Simulation summary

Within DFT-r2SCAN, ErOF (space group R$\bar{3}$m) is found to have a volume of 12.6 Å³/atom.

Co$_2$IBr$_5$ (space group Fdd2) was studied in r2SCAN+rVV10, where its volume equals 24.9 Å³/atom.

Experiment gives SrAgAs (P63/mmc) a volume of 24.55 Å³/atom (diffraction). Within DFT-PBEsol, the strontium silver arsenide SrAgAs (space group P6$_3$/mmc) is found to have a volume of 24.1 Å³/atom.

the palladium phosphide Pd$_8$P (space group P$\bar{6}$2m) was studied in DFT-PBEsol, where its volume equals 14.5 Å³/atom.

When Mo3Se4 (R-3) is measured, the volume is 21.06 Å³/atom (diffraction). Chevrel-phase Mo$_3$Se$_4$ was studied in DFT-PBEsol, where its volume equals 20.7 Å³/atom.

manganese dihydride (MnH₂) (space group P4₁2₁2, tetragonal) was studied in DFT-r2SCAN, where its volume equals 9.9 Å³/atom.

Within DFT-r2SCAN, Sc2ZrAs2 (space group P4/mbm) is found to have a volume of 19.7 Å³/atom.

Measurements on Ba2CdAs2 (Cmc21) find a volume of 32.18 Å³/atom (150 K, diffraction). the barium cadmium arsenide Ba$_2$CdAs$_2$ (space group Cmc2$_1$) was studied in r2SCAN+rVV10, where its volume equals 32.3 Å³/atom.

Within DFT-r2SCAN, Ba2LaTaO6 (space group I4/m) is found to have a volume of 16.2 Å³/atom.

Experimentally, MgVO3 (Cmmm) has a volume of 13.88 Å³/atom (diffraction). Within DFT-r2SCAN, the magnesium vanadium oxide MgVO$_3$ (space group R$\bar{3}$) is found to have a volume of 10.0 Å³/atom.

When Mn2P2O7 (C2/m) is measured, the volume is 11.45 Å³/atom (diffraction). Within r2SCAN+rVV10, thortveitite-type Mn$_2$P$_2$O$_7$ is found to have a volume of 11.3 Å³/atom.

Na$_3$NCl$_6$ (space group P$\bar{1}$) was studied in DFT-r2SCAN, where its volume equals 23.9 Å³/atom.

In the lab, TiOBr (Pmmn) shows a volume of 18.77 Å³/atom (diffraction). Within r2SCAN+U+rVV10, TiOBr (space group Pmmn) is found to have a volume of 18.9 Å³/atom.

Mg3Bi2 (space group Pn-3m) (no spin) was studied in r2SCAN+rVV10, where its volume equals 30.6 Å³/atom.

KCuS (space group Pnma) was studied in DFT-r2SCAN, where its volume equals 29.4 Å³/atom.

the chromium molybdenum chloride CrMoCl$_6$ (space group Fdd2) was studied in HSE06+D3, where its volume equals 23.0 Å³/atom.

Experiment gives TlSe (I4/mcm) a volume of 28.02 Å³/atom (diffraction). the thallium selenide TlSe (space group R$\bar{3}$m) was studied in DFT-r2SCAN, where its volume equals 28.0 Å³/atom.

Within DFT-r2SCAN, the zirconium titanium boride ZrTiB$_2$ (space group Pmn2$_1$) is found to have a volume of 12.1 Å³/atom.

KHB$_2$O$_4$ (space group P1) was studied in DFT-HSE06, where its volume equals 12.6 Å³/atom.

Within DFT-r2SCAN, intermetallic Li$_2$LuPd (space group F$\bar{4}$3m) is found to have a volume of 18.1 Å³/atom.

Measurements on CsFeS2 (Immm) find a volume of 28.79 Å³/atom (diffraction). the cesium iron sulfide CsFeS$_2$ (space group Immm) was studied in DFT-r2SCAN, where its volume equals 29.6 Å³/atom.

intermetallic Ti$_4$PbBi (space group I4mm) was studied in DFT-r2SCAN, where its volume equals 20.5 Å³/atom.

Measurements on KLuS2 (R-3m) find a volume of 24.61 Å³/atom (301 K, diffraction). the potassium lutetium sulfide KLuS$_2$ (space group P6$_3$/mmc) was studied in DFT-r2SCAN, where its volume equals 24.7 Å³/atom.

NiOsP (space group Pnma) was studied in DFT-r2SCAN, where its volume equals 11.9 Å³/atom.